β-silicon nitride
functional: PBE0+D3(BJ)
computed band gap: 6.45 eV
experimental value: Si3N4 (amorphous): band gap = 5.0 eV (stoichiometric)

MgSiO3 [C2/m], -1.5% biaxial strain in the (100) plane
functional: PBEsol
computed band gap: 4.94 eV
experimental value: unstrained MgSiO3 (enstatite, Pbca): band gap = 8.8 eV (300 K, normal-incidence specular reflectance)

half-Heusler BiNiSc [F-43m]
functional: HSE06
computed band gap: 0.28 eV

W3HfC2 [P6_3/mmc], ε_biax = -2% in the (0001) plane
functional: vdW-DF-cx
computed band gap: 0.00 eV

RbCl [Pm-3m], +1% biaxial strain in the (110) plane
functional: GW (G₀W₀@LDA)
computed band gap: 7.67 eV
experimental value: unstrained RbCl (NaCl type, Fm-3m): band gap = 8.2 eV

ScAlIn2N4 [P2/m], -1% biaxial strain in the (001) plane
functional: PBEsol
computed band gap: 0.99 eV

SnGeSi10 [Cm], ε_biax = +1.2% in the (001) plane
functional: GFN1-xTB (tight binding)
computed band gap: 0.36 eV

GaAlIn2As4 [Pm], ε_biax = +2.25% in the (010) plane
functional: PBE
computed band gap: 0.00 eV

lanthanum scandate (LaScO3) [R-3c], under 2 GPa
functional: GW (G₀W₀@PBE)
computed band gap: 6.15 eV
experimental value: LaScO3 (Pnma) at ambient pressure: band gap = 6.0 eV (onset of optical conductivity)

InBa2SbSe5 [Cmc2_1]
functional: PBE0@PBE
computed band gap: 2.01 eV
experimental value: optical gap = 1.92 eV (at an unstated temperature)

magnetite (iron(II,III) oxide), (001) in-plane biaxial strain of +2.4%, no out-of-plane cell relaxation
functional: PBE
remark: not the ground state
computed band gap: 0.00 eV

MgZnO2 [P3m1], -1.2% biaxial strain in the (0001) plane
functional: GLLB-SC
computed band gap: 3.18 eV
experimental value: Mg0.5Zn0.5O (alloy): band gap = 4.5 eV (film, metastable solid solution)